EAM (force field) gives Co2Ni2Cu [R-3m, no. 166] (+1.5% (0001) biaxial strain) a V/N of 11.4 Å^3/atom. In the lab, LaAlO3 (Pm-3m) shows a volume of 11.08 Å³/atom (diffraction). MACE-MPA-0 (machine-learned potential) predicts that LaAlO3 [P3m1, no. 156] has a V/N of 13.8 Å^3/atom. In the lab, BeSiN2 (Pna21) shows a volume of 8.36 Å³/atom (diffraction). MACE-MPA-0 (machine-learned potential) gives chalcopyrite BeSiN2 a V/N of 8.5 Å^3/atom. rev-vdW-DF2 gives GeSb2S4 [R3m, no. 160] (-1.6% (0001) biaxial strain) a theoretical energy gap of 0.16 eV.